## Co3 Ge2 Pt1 Si2 [Pm]
MS2 results
remark: doubtful: it includes the strain energy of another functional's geometry
formation enthalpy: -0.38 eV/atom

## ordered InSe0.75S0.25 [P3m1], applied [11-20]–[0001] shear of +4.5%
PBE0@PBE results
calculated band-gap energy: 1.82 eV

## ordered Sn0.5Ge0.5 [P63mc]
DFT-r2SCAN results
remark: doubtful: it includes the strain energy of another functional's geometry
formation enthalpy: 0.05 eV/atom

## C1 Hf2 N1 [R-3m]
DFT-PBEsol results
density of states within about 0.2 eV of the Fermi energy: 0.228 states/eV per atom

## Ta2O5 [Cmmm], +0.5% biaxial strain in the (001) plane
DFT-PBEsol results
remark: without LO-TO splitting
highest phonon wavenumber at q = 0 (without LO–TO splitting): 833 cm⁻¹

## K1 O3 P1 Zn4 [P-6m2]
MACE-MPA-0 (machine-learned potential) results
V/N: 16.4 Å³ per atom

## ordered Ga0.75Al0.25N [P-43m], (001) biaxial strain, ε = +1%
r2SCAN+D3(BJ) results
calculated band-gap energy: 2.74 eV
expt.: Ga0.75Al0.25N (alloy): optical gap = 4.2 eV (film, nanostructure, 10 K, approximate absorption edge, waveguide layer in GaN quantum dot heterostructure, photoluminescence excitation)

## α-caesium chloride, (110) biaxial strain, ε = +1.5%
DFT (LDA) results
remark: without LO-TO splitting
highest phonon wavenumber at q = 0 (without LO–TO splitting): 114 cm⁻¹
expt.: CsCl (Pm-3m): highest zone-centre phonon = 101 cm⁻¹ (film, far-infrared transmission)